Calculations on Cs2I3BrF2 (space group I4mm) with GGA-PBEsol yield a mean atomic volume of 37 Å3/atom.

With HSE, we obtain for Y5Sc3C2N2S4 (space group Cm) a mean atomic volume of 17 Å3/atom.

With SevenNet-l3i5 (machine-learned potential), we obtain for Sc2IrCuAl4 (space group Pm) a mean atomic volume of 17 Å3/atom.

Calculations on PbGe4S2Te3 (space group Cm) with PET-OMAD-S (machine-learned potential) yield a mean atomic volume of 25 Å3/atom.

Calculations on Sc4CdAg (space group Cmmm) with MACE-MPA-0 (machine-learned potential) yield a mean atomic volume of 23 Å3/atom.

Calculations on Be2Hf (space group P6/mmm) with r²SCAN yield a mean atomic volume of 13 Å3/atom.

Calculations on ordered KNa0.5Li1.5NiO2 (space group C222) with HSE yield a mean atomic volume of 14 Å3/atom.

Calculations on NbVAu (space group Cmmm) with PET-OMat-S (machine-learned potential) yield a mean atomic volume of 16 Å3/atom.

With GFN1-xTB (tight binding), we obtain for SnSi3C2Ge2 (space group Fmm2) (remark: doubtful: it relaxed to a cell whose proportions differ from the given one's by over 8%) a mean atomic volume of 17 Å3/atom.

With GGA-PBEsol, we obtain for Ca2LaYAg2Te6 (space group C2/m) a mean atomic volume of 29 Å3/atom.

Calculations on V3Ru2Fe2 (space group R-3m) with r²SCAN+rVV10 (remark: doubtful) yield a mean atomic volume of 13 Å3/atom.

Calculations on Na4AgI5 (space group R-3m) with r²SCAN+rVV10 yield a mean atomic volume of 32 Å3/atom.

With GGA-PBEsol, we obtain for anticotunnite Cs2S a mean atomic volume of 39 Å3/atom. As measured, Cs2S (Pnma) has a volume of 39.93 Å³/atom (diffraction).

With GGA-PBEsol, we obtain for Cd5BeS3Te3 (space group Cm) a mean atomic volume of 27 Å3/atom.

With PET-MAD-S 1.6 (machine-learned potential), we obtain for ZrGe2 (space group P6_222) a mean atomic volume of 18 Å3/atom. Experiment gives ZrGe2 (Cmcm) a volume of 17.78 Å³/atom (diffraction).

Calculations on PbAl2ZrO6 (space group P-3m1) with r²SCAN yield a mean atomic volume of 12 Å3/atom.

Calculations on PrZnSbO (space group P4/nmm) with SevenNet-0 (machine-learned potential) yield a mean atomic volume of 22 Å3/atom.

Calculations on Y5SiTe5 (space group C2/m) with r²SCAN yield a mean atomic volume of 31 Å3/atom.

With r²SCAN, we obtain for GeO2 (space group C2/m) a mean atomic volume of 10 Å3/atom. In experiments on GeO2 (P42/mnm), the volume is 9.23 Å³/atom (diffraction).

Calculations on ordered AlSb0.75P0.25 (space group Imma) with r²SCAN yield a mean atomic volume of 28 Å3/atom.

Calculations on tetragonal CsSrCl3 with r²SCAN yield a mean atomic volume of 36 Å3/atom.

Calculations on TaVCr4Mo2 (space group P-4m2) with GGA-PBEsol yield a mean atomic volume of 13 Å3/atom.

With HSE, we obtain for Rb2YScS4 (space group P-3m1) a mean atomic volume of 26 Å3/atom.

With GGA-PBEsol, we obtain for Mg2Cd3S2Se3 (space group Cm) a mean atomic volume of 26 Å3/atom.

With r²SCAN, we obtain for Sr2CdBiSb (space group Cmc21) a mean atomic volume of 35 Å3/atom.

With OFR2, we obtain for SnC5Si2 (space group I-4) a mean atomic volume of 10 Å3/atom.

Calculations on ZnSnPSb (space group Cc) with HSE yield a mean atomic volume of 27 Å3/atom.

Calculations on ZrS2I2 (space group P-1) with HSE06+D3 yield a mean atomic volume of 32 Å3/atom.

With TM, we obtain for ordered Mg0.5Cd0.5Se0.5Te0.5 (space group R3m) a mean atomic volume of 30 Å3/atom.

Calculations on Rb4CdP2 (space group R-3m) with PBEsol+D3(BJ) yield a mean atomic volume of 37 Å3/atom.

With r²SCAN, we obtain for SrZrSbAsO8 (space group Cm) a mean atomic volume of 16 Å3/atom.

With rev-vdW-DF2, we obtain for W3S5Te (space group Cm) a mean atomic volume of 19 Å3/atom.